Simulation summary

Rh3Ge (rhodium germanide) in Pm-3m, No. 221 by PET-OMat-S (machine-learned potential) → ΔH_f -0.2 eV per atom
SnMgS2 (tin magnesium sulfide) in P4mm, No. 99 by rev-vdW-DF2 → mass density 3.520 g cm⁻³, mean nearest-neighbour (NN) spacing 2.552 Å, lattice parameter a 4.908 Å, c 4.056 Å, Mg-site bond length averaged over the 4 nearest neighbours 2.471 Å
MgBiVO5 in P21/c, +2.4% biaxial strain in the (001) plane, other dimensions held by PBEsol → calculated band-gap energy 3.1 eV
WMoS2Se2 in P3m1 by PBE+D3(BJ) → calculated band-gap energy 0.7 eV; vs expt.: WMoS2Se2 (alloy, P63/mmc): optical gap = 1.74 eV (nanostructure, UV-Vis absorbance)
HfZr2SiO8 in Pm by PBEsol → electron band mass 0.70 m₀
Ga5AlN6 (gallium aluminum nitride) in P3m1, No. 156, -1.2% (0001) biaxial strain by GFN1-xTB (tight binding) → strain energy per atom 2.529 meV/atom, average in-plane stress (σ_xx + σ_yy)/2 (tensile > 0) -2.679 GPa
GaAl4BN6 in Cm, at 3 GPa by PBE → atomic volume 10 Å3/atom
intermetallic Co4Cu in Cm, No. 8, uniaxial strain ε = -2% along [100] by PBEsol → lattice parameter a 8.898 Å, cell length b 2.485 Å, c 9.462 Å, mass density 9.507 g cm⁻³, mean nearest-neighbour (NN) spacing 2.409 Å, minimum first-shell coordination distance d_min of Cu 2.414 Å